Crystal & Symmetry & System & Functional & Remark & Result & experiment \\
\hline
tetragonal Pd18Ta2Cd3Zn & I4mm & - & PET-OMAD-S (machine-learned potential) & - & V/N 15.1 A^3/atom & - \\
trigonal LaLi3As2 & P-3m1 & - & r2SCAN-L & - & calculated minimum direct energy gap 1.222 eV & - \\
SrAsH & R3m & -0.75% biaxial strain in the (0001) plane & r2SCAN+rVV10 & - & hole effective mass (harmonic mean over directions) 0.283 m_e; optical transition energy (median) 4.513 eV; strain energy 0.667 meV per atom; mean biaxial stress (tension positive) -0.595 GPa & - \\
cubic InFeY3 & Pm-3m & - & r2SCAN & - & near-Fermi-level density of states (DOS, window half-width ≈ 0.2 eV) 0.798 states/eV per atom; G_VRH 28.17 GPa; VRH-averaged elastic modulus E 72.01 GPa; C11 95.36 GPa; C12 33.44 GPa; C44 26.45 GPa & - \\
rhombohedral Sn2NiPd3Sb6 & R-3 & - & PBEsol & - & calculated bandgap 0.00 eV & - \\
orthorhombic CoNbGe & Pnma & - & PBEsol & - & V/N 13.8 A^3/atom & - \\
Ba2BiTaO6 & C2/m & +3% biaxial strain in the (010) plane, other dimensions held & MACE-MPA-0 (machine-learned potential) & - & strain energy 25.60 meV per atom; mean biaxial stress (tension positive) 7.730 GPa & - \\
monoclinic C2N4O4Te3 & C2/c & [100] axis strained by +3%, remaining dimensions unchanged & vdW-DF3-opt2 & - & calculated minimum direct energy gap 0.759 eV & - \\
cubic SnHgSr2 & Pm-3m & - & r2SCAN & - & V/N 32.4 A^3/atom & - \\
orthorhombic FeMgLiO3 & Imm2 & -1.5% strain applied along the [001] axis & PBEsol & doubtful: it relaxed to a cell whose proportions differ from the given one's by over 8% & net magnetization 0.00 Bohr magnetons per atom & - \\
trigonal Co5Ir2Ru3 & P3m1 & - & PET-OMat-S (machine-learned potential) & - & V/N 12.7 A^3/atom & - \\
orthorhombic Ag3GeS4 & Pmn21 & +2% strain applied along the [001] axis & HSE06 & - & near-Fermi-level density of states (DOS, window half-width ≈ 0.4 eV) 0.466 states/eV per atom & - \\
monoclinic C4H8N2O3 & P21 & at p = 3 GPa & evGW@r2SCAN & - & calculated bandgap 8.22 eV & C4H8N2O3 (P21) at ambient pressure: optical gap = 4.95 eV (powder, 300 K, optical absorption onset) \\
trigonal Fe2MgBa3O9 & P-3m1 & - & HSE06 & - & V/N 12.3 A^3/atom & - \\
trigonal InZnRbCl6 & P312 & - & SevenNet-0 (machine-learned potential) & - & ΔE_f -1.41 eV/atom & - \\
SrMgAg5 & I-4m2 & -0.5% biaxial strain in the (001) plane & PBEsol & - & V/N 19.9 A^3/atom & - \\
LiHf2Cl6 & P-31m & - & revTPSS & - & calculated bandgap 0.00 eV & - \\
tetragonal Zn2Sn2PbTe5 & I4mm & - & r2SCAN & - & near-Fermi-level density of states (DOS, window half-width ≈ 0.2 eV) 0.142 states/eV per atom & - \\
orthorhombic VTi3O8 & Immm & -1.5% (100) biaxial strain & r2SCAN & - & net magnetization 0.08 Bohr magnetons per atom & - \\
LiSr2CuO4 & P4/mmm & - & MACE-MPA-0 (machine-learned potential) & - & V/N 13.7 A^3/atom & - \\
orthorhombic Tl2BeGeTe4 & Fmm2 & - & PBEsol & - & ΔE_f -0.18 eV/atom & - \\
cubic Pt7Co & Fm-3m & +2% (001) biaxial strain & PBEsol & - & V/N 14.8 A^3/atom & - \\
AlB2-type PuB2 & - & - & HSE06 & not the ground state & near-Fermi-level density of states (DOS, window half-width ≈ 0.2 eV) 0.457 states/eV per atom; near-E_F spin polarization 24.82 %; max. atomic spin moment m_s 4.326 μ_B & - \\
Pb5S2Se2Te & C2/m & - & HSE06 & - & unit-cell edge length a 13.74 Å; b 6.204 Å; c 9.717 Å; ρ 7.842 g/cm^3; avg. NN distance r_NN 2.974 Å; interaxial angle β in the conventional cell 134.9 deg & - \\